Simulation summary

Crystal; Symmetry; System; Functional; Remark; Result; observed
In4PAs2Sb; P-42m; -; DFT-LDA; -; "shear modulus (VRH average) 26.72 GPa; Hill-averaged Young's modulus 69.64 GPa; elastic modulus C11 82.91 GPa; elastic modulus C12 46.90 GPa; elastic modulus C13 47.10 GPa; elastic modulus C33 82.19 GPa"; -
MgV2S6; C2/m; +3% biaxial strain in the (001) plane; r²SCAN+rVV10; -; calculated minimum direct band gap 0.908 eV; -
CaIrSn; P4/nmm; -; GGA-PBEsol; without LO-TO splitting; highest-frequency Γ mode without LO–TO splitting 207 cm-1; -
Sc3Zr; P4/mmm; -; r²SCAN-L; -; "average DOS within approximately ±0.2 eV of the Fermi level 1.580 states/eV per atom; mean Fermi speed 2.176 10⁵ m/s"; -
CrMn2Ga; Fm-3m; -; r2SCAN meta-GGA; doubtful: the run may have ended in a false, metastable or unconverged electronic or spin state; volume 15.4 Å³ per atom; -
NbMnFeSn; F-43m; -; HISS; -; calculated energy band gap 1.46 eV; -
CsRbNa2S2; P4mm; -; PBEsol+D4; without LO-TO splitting; highest-frequency Γ mode without LO–TO splitting 224 cm-1; -
Na2ZnSiSe4; I-4; -; r2SCAN meta-GGA; -; volume 25.6 Å³ per atom; -
Ba2LaTaS6; R-3; -; HSE06 hybrid DFT; without LO-TO splitting; highest-frequency Γ mode without LO–TO splitting 426 cm-1; -
BaCa3Se4; P6_3/mmc; -; PBE0; -; calculated minimum direct band gap 4.185 eV; -
Ga3AlN4; P-43m; -0.8% uniaxial strain along [001]; r2SCAN meta-GGA; -; "ρ_calc 5.439 g/cm3; mean nearest-neighbour distance 1.913 Å; shortest center-to-vertex distance in the N coordination polyhedron 1.890 Å; maximum distance from N to its first-shell neighbors 1.950 Å; mean lateral strain ε_lat 0.283 %"; -
K2TlVSe4; I-42m; at 1 GPa; HSE06 hybrid DFT; -; calculated energy band gap 2.13 eV; -
Ag2La2ON3; Pm; -; r2SCAN meta-GGA; -; "average DOS within approximately ±0.2 eV of the Fermi level 0.415 states/eV per atom; shear modulus (VRH average) 47.91 GPa; Hill-averaged Young's modulus 122.5 GPa; Poisson's ratio (Hill) 0.278; v_L (polycrystal) 4.538 km s⁻¹; transverse elastic wave velocity in the polycrystal 2.515 km s⁻¹"; -
ScAlN2; Pmmn; -; PET-OMat-S (machine-learned potential); -; formation enthalpy -1.54 eV atom⁻¹; -
MgHg2Te3; P3m1; -; r2SCAN meta-GGA; without LO-TO splitting; highest-frequency Γ mode without LO–TO splitting 248 cm-1; -
SiO2; C2221; at 2 GPa; HSE06 hybrid DFT; -; calculated minimum direct band gap 7.655 eV; SiO2 (P42/mnm) at ambient pressure: optical gap = 8.75 eV (single crystal, 290 K, optical absorption threshold)